ordered Mg0.5Hg0.25Zn0.25O (Pmmm, #47) (ε_biaxial = +1%, strain plane (100)) was studied in optB88-vdW, where its electronic density of states near the Fermi level (within about 0.4 eV) equals 0.083 states/eV per atom.
A (110) slab of NiCo2Mo2 (I4/mmm, #139) (film 7.4 angstroms in thickness) was studied in DFT (LDA), where its electronic density of states near the Fermi level (within about 0.2 eV) equals 1.498 states/eV per atom, its spin polarization near the Fermi level equals -26.03 % and its maximum local spin moment equals 0.968 Bohr magnetons.
Nickel replacing chromium (Ni(Cr)) in CrTiN2 (P4/mmm, #123) (1 out of 8) was studied in DFT-PBEsol (remark: doubtful: two programs disagree under PBEsol), where its net spin magnetization integrated over the cell equals 17.94 Bohr magnetons.
A (001) slab of Hf3CN2 (Immm, #71) (film 9.6 angstroms in thickness) was studied in DFT (LDA) (remark: doubtful: it includes the strain energy of another functional's geometry), where its surface energy per unit area equals 3.19 J m-2.
The (110) surface of B2 TiRu (Pm-3m) (12.9 Å film) was studied in r²SCAN+rVV10, where its vacuum work function equals 4.62 eV.
CuSe (P63/mmc, #194) was studied in DFT-PBEsol, where its volume equals 17.0 Å3/atom.
Within DFT-HSE06, Sc3InN4 (P4/mmm) is found to have a computed width of the largest electronic gap close to EF of 1.384 eV and a computed gap between the highest occupied and lowest unoccupied levels of 1.384 eV.
In the lab, SnO2 (rutile, P42/mnm) shows a band gap of 3.7 eV. SnO2 (P3221, #154) was studied in PBE+D3, where its computed band gap equals 1.85 eV.
Within rev-vdW-DF2, a neutral gold-on-scandium antisite (Au(Sc)) in AuScGe (P63mc, #186) (36-site supercell) is found to have an electronic density of states near the Fermi level (within about 0.4 eV) of 0.253 states/eV per atom.
Within DFT-PBEsol, a (110) slab of CuNiCo (I4mm, #107) (film 8.7 angstroms in thickness) is found to have a total magnetic moment per atom of 0.79 μB/atom.
BaFe2PAs (I4mm) was studied in SevenNet-l3i5 (machine-learned potential), where its compression modulus equals 74 GPa.
Within WC, the (010) surface of Cu2Al5 (P-1) (11.3 Å film) is found to have an electronic density of states near the Fermi level (within about 0.2 eV) of 0.355 states/eV per atom.
A (11-20) slab of ordered Cd0.5Hg0.5S (P3m1, #156) (film 4.1 angstroms in thickness) was studied in DFT-PBEsol, where its EA equals 4.01 eV.
Within DFT-PBE, a neutral oxygen vacancy (V(O)) (site 1 of 3) in CuBaB2O5 (C2, #5) (27-atom cell, chemical potentials of the pure elements) is found to have a defect formation enthalpy ΔHf of 5.33 eV.
Iron replacing cobalt (Fe(Co)) (site 1 of 3) in Al6Co5Ru (P4/mmm, #123) (1 out of 10) was studied in DFT-PBE, where its electronic density of states near the Fermi level (within about 0.4 eV) equals 0.450 states/eV per atom.
Ge4SSeTe2 (Pmm2) was studied in SevenNet-l3i5 (machine-learned potential), where its largest normal-mode wavenumber at the simulation cell's Brillouin-zone center equals 250.0 cm⁻¹.
Within SevenNet-0 (machine-learned potential), a neutral silicon-on-magnesium antisite (Si(Mg)) in ZnMgSiO4 (Imma, #74) (28-atom cell, chemical potentials of the pure elements) is found to have a defect formation enthalpy ΔHf of 4.10 eV.
A (010) slab of CuSrBaO3 (Imm2, #44) (film 8.1 angstroms in thickness) was studied in DFT (LDA), where its EA equals 2.66 eV.
In experiments on CaCl2 (Pnnm), the formation enthalpy is -795.4 kJ/mol (quoted from a thermochemical compilation). CaCl2 (R-3m, #166) was studied in PET-OMat-S (machine-learned potential) (remark: doubtful: it includes the strain energy of another functional's geometry), where its enthalpy of formation equals -2.57 eV/atom.
Ti2WNbO8 (Cm, #8) was studied in PW91 (remark: doubtful: it includes the strain energy of another functional's geometry), where its enthalpy of mixing ΔH_mix from the Cm end members WTiO4 and NbTiO4 equals -18.05 meV/atom.
SnGe2Sb6S3Te9 (Cm, #8) was studied in DFT (LDA), where its computed gap between the highest occupied and lowest unoccupied levels equals 0.150 eV.
Within r²SCAN+D3(BJ), an isolated sheet of β-GaSe (2L) (remark: doubtful) is found to have an electron effective mass m* of 0.16 m0.
A (110) slab of ordered Sc0.8In0.2N (C2/m, #12) (film 12.1 angstroms in thickness) was studied in r²SCAN+SOC (remark: doubtful: it includes the strain energy of another functional's geometry), where its surface energy per unit area equals 2.77 J m-2.
Within DFT-PBE, BiRu3Hf3AsP (P-6, #174) is found to have an enthalpy of formation of -0.61 eV/atom.
A neutral hydrogen interstitial (H(i)) in InSc2Y2N5 (C2/m, #12) (30-site supercell) was studied in DFT-PBE, where its computed width of the largest electronic gap close to EF equals 0.868 eV and its computed gap between the highest occupied and lowest unoccupied levels equals 0.000 eV.
As measured, AlAs (F-43m) has a volume of 22.67 Å³/atom (diffraction). Within GFN1-xTB (tight binding), zinc blende AlAs is found to have a volume of 21.7 Å3/atom.
Within DFT (LDA), cadmium replacing indium (Cd(In)) in ordered In0.25Ga0.5Al0.25As (P-4m2, #115) (1 out of 4) (remark: doubtful) is found to have a net spin magnetization integrated over the cell of 0.004 Bohr magnetons and a maximum local spin moment of 0.000 Bohr magnetons.
Within PBE+D3, a (010) slab of AlInO3 (Cc, #9) (film 9.2 angstroms in thickness) is found to have an ionisation energy of 6.51 eV.
NbHf5N6 (C2/m, #12) was studied in DFT (LDA) (remark: doubtful: it includes the strain energy of another functional's geometry), where its enthalpy of formation equals -2.08 eV/atom.
A (11-20) slab of Ga2S3 (R-3, #148) (film 9.3 angstroms in thickness) was studied in HSE06@PBE (remark: doubtful: the cells may differ in a second way, such as a distortion that only some of them made, so their differences needn't come from the stated change), where its EA equals 4.91 eV.
Within LDA+U, the (100) surface of O'3-NaNiO2 (C2/m) (10.0 Å film) (remark: doubtful: it includes the strain energy of another functional's geometry) is found to have a surface energy per unit area of 1.38 J m-2.
A neutral niobium-on-tantalum antisite (Nb(Ta)) in ordered Ta0.25Nb0.75N (Pmm2, #25) (32-site supercell) was studied in DFT-PBEsol, where its electronic density of states near the Fermi level (within about 0.4 eV) equals 0.205 states/eV per atom.